[G0W0 from HSE06 with spin-orbit coupling] hübnerite (MnO4W), geometry: r2SCAN+U: theoretical band gap = 3.95 eV
[HSE06+D3] GeLi2O3 in Cmc21 (remark: of the electrons alone, at long wavelengths): refractive index = 1.67, birefringence = 0.0315; vs observed: refractive index = 1.73 (orthorhombic, at 589 nm, single value)
[vdW-DF3-opt2] MnP-type GeRh: formation energy = -0.53 eV per atom; vs observed: formation enthalpy = -110 kJ/mol (by direct synthesis calorimetry)
[r²SCAN] B2CLuNi2 in I4/mmm: cohesive energy = 6.13 eV per atom
[RPBE] β-Bi2Mo2O9 (remark: the highest polar mode's): TO phonon at Γ = 915 cm⁻¹
[GGA-PBE] CrO6Sc3 in R-3: formation energy = -3.15 eV per atom
[B3LYP] C-type Dy2O3: lattice constant a = 10.693 Å; vs observed: a = 10.65 Å (D5_3 (bixbyite type), diffraction)
[AFQMC] smithsonite (CO3Zn), using the r²SCAN-relaxed structure (remark: in a supercell of 10 atoms, carried to the infinite crystal by the RPA): volume = 9.4 Å³ per atom; vs observed: volume = 9.39 Å³/atom (diffraction)
[r²SCAN+D4] CaTi2O4-type Cr2MgO4: lattice constant a = 2.835 Å, lattice constant b = 9.464 Å, lattice constant c = 9.649 Å; vs observed: a = 2.851, b = 9.489, c = 9.679 Å (powder, X-ray diffraction, on the paper's own axes)
[OFR2] CCr2Ga in P63/mmc (remark: in its own antiferromagnetic order): magnetic moment = 0.00 μB per atom
[BEEF-vdW, with its ensemble's spread] F5Mo in C2/m: formation energy = -2.57 eV per atom; vs observed: formation enthalpy = -1387 kJ/mol (alkaline hydrolysis calorimetry)
[LDA] antifluorite K2O: lattice constant a = 6.182 Å; vs observed: a = 6.436 Å (anti-fluorite, 298 K)